DFT results

r2SCAN meta-GGA run on tetragonal Ba2FrF5 in I4/mmm finished: crystal density = 5.438 g/cm^3, nearest-neighbor distance averaged over all atoms = 2.618 angstrom, lattice parameter a = 5.014 angstrom, lattice constant c = 14.40 angstrom, mean distance between the barium site and the 5 closest atoms = 2.524 angstrom
r2SCAN meta-GGA run on CdZn6S7 in R3m finished: crystal density = 4.254 g/cm^3, nearest-neighbor distance averaged over all atoms = 2.342 angstrom, lattice parameter a = 3.850 angstrom, lattice constant c = 66.51 angstrom, mean distance between the sulfur site and the 4 closest atoms = 2.366 angstrom
r2SCAN meta-GGA run on tetragonal silicon(IV) selenide in P4_12_12 finished: crystal density = 4.686 g/cm^3, nearest-neighbor distance averaged over all atoms = 2.378 angstrom, lattice parameter a = 6.133 angstrom, lattice constant c = 7.011 angstrom, mean distance between the silicon site and the 4 closest atoms = 2.383 angstrom; vs experiment: SiSe2 (Ibam): density 3.65 g/cm³
HSE06 hybrid DFT run on cubic BeMg3Te4 in P-43m finished: crystal density = 4.019 g/cm^3, nearest-neighbor distance averaged over all atoms = 2.603 angstrom, lattice parameter a = 6.255 angstrom, mean distance between the beryllium site and the 4 closest atoms = 2.492 angstrom
DFT (PBEsol) run on triclinic HgCdZnO3 in P1 finished: crystal density = 7.950 g/cm^3, nearest-neighbor distance averaged over all atoms = 2.042 angstrom, lattice parameter a = 5.905 angstrom, length of lattice vector b = 5.987 angstrom, lattice constant c = 6.079 angstrom, mean separation ⟨d⟩ between cadmium and its 4 closest neighbors = 2.188 angstrom
r2SCAN meta-GGA run on trigonal Cu2ZnSrAs2 in P-3m1 finished: crystal density = 6.509 g/cm^3, nearest-neighbor distance averaged over all atoms = 2.617 angstrom, lattice parameter a = 4.145 angstrom, lattice constant c = 7.370 angstrom, mean distance between the zinc site and the 12 closest atoms = 2.762 angstrom
r2SCAN meta-GGA run on monoclinic AgKSbCl6 in C2 finished: crystal density = 2.906 g/cm^3, nearest-neighbor distance averaged over all atoms = 2.627 angstrom, lattice parameter a = 6.904 angstrom, length of lattice vector b = 11.96 angstrom, lattice constant c = 6.665 angstrom, cell angle beta (conventional cell) = 90.02 degrees
r2SCAN meta-GGA run on tetragonal lithium scandium oxide in I4_1/amd finished: crystal density = 3.419 g/cm^3, nearest-neighbor distance averaged over all atoms = 2.104 angstrom, lattice parameter a = 4.192 angstrom, lattice constant c = 9.277 angstrom, mean distance between the scandium site and the 6 closest atoms = 2.113 angstrom; vs experiment: a = 4.182, c = 9.318 Å (powder)